Computed values

When TaRuIrAl (space group Pmmm) is calculated with PBEsol, the formation energy is -0.6 eV per atom. We ran r2SCAN on BaTiN2 (space group P4/nmm) and found that its volume is 16 Å^3/atom. We ran MS-B86bl on Au2CdSnSe4 (space group I-42m) and found that its volume is 28 Å^3/atom. We ran HSEsol on GdCuOSe (space group P4/nmm) and found that its volume is 16 Å^3/atom. We ran SevenNet-0 (machine-learned potential) on Mg3HgO4 (space group Cmmm) and found that its lowest optical-branch frequency at the BZ center (negative for an imaginary mode) is 103.7 cm⁻¹. We ran PBEsol on Zr6Ta3Ir2Rh (space group Cmmm) (+2.25% isotropic strain within the (100) plane) and found that its lattice constant a is 4.546 Å, its unit-cell edge length b is 14.27 Å, its c is 6.973 Å, its mass density is 11.58 g/cc, its ⟨dNN⟩ is 2.834 Å and its shortest center-to-vertex distance in the Ta coordination polyhedron is 2.929 Å. When TiCuZnIn (space group F-43m) is calculated with optB88-vdW, the average vF is 2.771 10⁵ m/s. We ran PBEsol on Sn4S7Te (space group R3m) (remark: without LO-TO splitting) and found that its highest optical phonon frequency at Γ is 303 cm⁻¹. When VN2F4 (space group P-1) is calculated with LDA (remark: doubtful), the me* is 5.23 mₑ. When Al2BiSbTe4 (space group P2/m) (at 1 GPa) is calculated with r2SCAN (remark: without LO-TO splitting), the highest optical phonon frequency at Γ is 248 cm⁻¹. We ran HSE06 on cubic Laves phase TiCr2 (uniaxial strain ∥ [111]: -0.5%) and found that its theoretical Eg is 0.0 eV. We ran PET-MAD-S 1.6 (machine-learned potential) on GaNbO4 (gallium orthoniobate) (space group Pnc2) and found that its volume is 11 Å^3/atom. In the lab, GaNbO4 (C2) shows a volume of 12.59 Å³/atom (diffraction).